Within r2SCAN, Sc5MoN6 (space group C2/m) is found to have a shear elastic modulus of 173 GPa and a Young's modulus of 412 GPa.
Within r2SCAN, La7Rh5 (space group Cm) is found to have a shear elastic modulus of 9 GPa and a Young's modulus of 26 GPa.
Within r2SCAN, the (100) surface of IrSi (space group P213) is found to have a workfunction of 4.68 eV. Experimentally, IrSi (Pnma) has a work function of 5.08 eV (photoemission in UHV).
Within r2SCAN, TaRh6In5 (space group Cmmm) is found to have a ΔH_f of -0.53 eV atom⁻¹.